Calculated properties

When the (0001) face of indium gallium oxide In2Ga4O9 (P-3c1, No. 165) is calculated with r2SCAN+rVV10 (remark: from the mean of two faces 1.2 eV apart), the semi-local DFT electron affinity (EA) is 3.89 eV and the ionization potential (semilocal DFT) is 6.61 eV.
We ran r2SCAN meta-GGA on Ba16Ag8Sc7GaO32 (I4/mmm) and found that its V/N is 17.7 Å3/atom.
We ran HSE06 hybrid DFT on ScSbS3 (P21/m, No. 11) and found that its theoretical energy gap is 1.46 eV.
We ran r2SCAN meta-GGA on pyrochlore erbium dititanate (remark: 4f moments left out) and found that its total magnetic moment per atom is 0.00 Bohr magnetons per atom.
We ran HSE06 hybrid DFT on CuMg2AlSe4 (Pmn21) and found that its theoretical energy gap is 2.79 eV.
When inverse spinel magnesium ferrite (Imma, No. 74) is calculated with r2SCAN+U, the V/N is 10.5 Å3/atom. In the lab, MgFe2O4 (P4122) shows a volume of 9.98 Å³/atom (diffraction).
We ran r2SCAN meta-GGA on the (11-2) face of intermetallic Sc2Mn3Ir (C2/m, No. 12) and found that its surface energy is 1.89 J m⁻².
We ran r2SCAN+rVV10 on the bismuth indium sulfide Bi2In4S9 (P21/m, No. 11) and found that its crystallographic density D_x is 5.50 g/cm³, its ΔE vs. competing phases is 4 meV/atom and its cohesive energy is 3.56 eV per atom.
We ran r2SCAN+rVV10 on Cs2LiScCl6 (Fm-3m) and found that its shear modulus μ is 16 GPa and its Young's modulus E is 40 GPa.
When the (110) face of bcc elemental iron (Im-3m, No. 229) (slab: large) is calculated with r2SCAN meta-GGA, the adsorption energy E_ads of H at the r2SCAN level is -0.78 eV, the adsorption energy E_ads of N at the r2SCAN level is -1.27 eV and the E_ads(H) − E_ads(N) (r2SCAN) is 0.489 eV.
When PtSO4 (platinum(II) sulfate) (C2/c, No. 15) is calculated with r2SCAN meta-GGA, the V/N is 14.4 Å3/atom.
When SmAlO3 (Pnma) is calculated with HSE06 hybrid DFT, the V/N is 10.4 Å3/atom. Measurements on SmAlO3 (Pnma) find a volume of 10.46 Å³/atom (diffraction).
When the lanthanum zirconium germanide La2Zr3Ge4 (P21/c, No. 14) is calculated with r2SCAN meta-GGA, the theoretical energy gap is 0.00 eV.
When the barium oxide Ba3O (Cmme, No. 67) is calculated with DFT-LDA, the shear modulus μ is 5 GPa and the Young's modulus E is 13 GPa.
We ran r2SCAN meta-GGA on a neutral O vacancy (VO) in zinc metagermanate ilmenite (oxygen chemical potential at its upper limit) and found that its formation enthalpy is 4.87 eV.
When NiAs-type NiTe (P63/mmc) is calculated with r2SCAN meta-GGA, the V/N is 18.5 Å3/atom. Measurements on it find a volume of 18.45 Å³/atom (diffraction).